Calculated properties

| Formula | Space group | System | Theory | Remark | Result | observed |
|---|---|---|---|---|---|---|
| FeAl | Pm-3m | - | LDA | - | formation enthalpy -0.43 eV per atom | formation enthalpy -50 kJ/mol (thermochemical measurement) |
| V6Ga2C | #71 | - | HSE | - | calculated band-gap energy 0.00 eV | - |
| MgAg2Cu | #139 | -1.2% isotropic strain within the (110) plane | LDA | - | density of electronic states g(E) within roughly 0.2 eV on either side of the Fermi level 0.286 states/eV per atom; mean Fermi speed 12.11 10⁵ m/s; strain energy per atom 2.182 meV/atom; mean in-plane stress σ∥ (positive = tensile) -1.936 GPa | - |
| Ca4PCl5 | #12 | - | HSE | doubtful | CBM effective mass 0.56 m_0 | - |
| Mg2ScZrAu2Cu2 | #115 | lattice parameters set to Mg2ScZrAu2Ag2 values | HSE | - | density of electronic states g(E) within roughly 0.2 eV on either side of the Fermi level 0.544 states/eV per atom | - |
| SrTiO3 | R-3 | - | HSE | - | mean atomic volume 13.2 Å³ per atom | SrTiO3 (Pm-3m): volume 11.85 Å³/atom (diffraction) |
| CdLaCuGa2 | I-4m2 | - | r²SCAN | - | ab-plane electron-phonon resistivity at 300 K 17.60 micro-ohm cm; phonon-limited electrical resistivity ρc at 300 K 12.68 micro-ohm cm; λ 0.383; electronic mean free path at T = 300 K 9.856 nm | - |
| ordered Cs0.5Na0.5AuF4 | #44 | - | LDA | doubtful: it includes the strain energy of another functional's geometry | formation enthalpy -1.83 eV per atom | - |
| Li5NBr2 | #71 | - | r²SCAN | - | maximum first-shell N–neighbour separation r_max 1.945 Å | - |
| CoGa2Se4 | #121 | - | TASK | - | maximum local spin moment 2.493 Bohr magnetons | - |
| Ni6AlAs | #123 | - | HSE | - | density of electronic states g(E) within roughly 0.2 eV on either side of the Fermi level 0.411 states/eV per atom | - |
| Sr2LuAgF8 | I4/mmm | - | r²SCAN | - | lowest zone-center optical phonon frequency (negative if imaginary) 62.79 cm^-1; mean electronic dielectric constant ε∞ 2.369; long-wavelength index of refraction (isotropic average) 1.539; signed birefringence (nε − nω) -0.009 | - |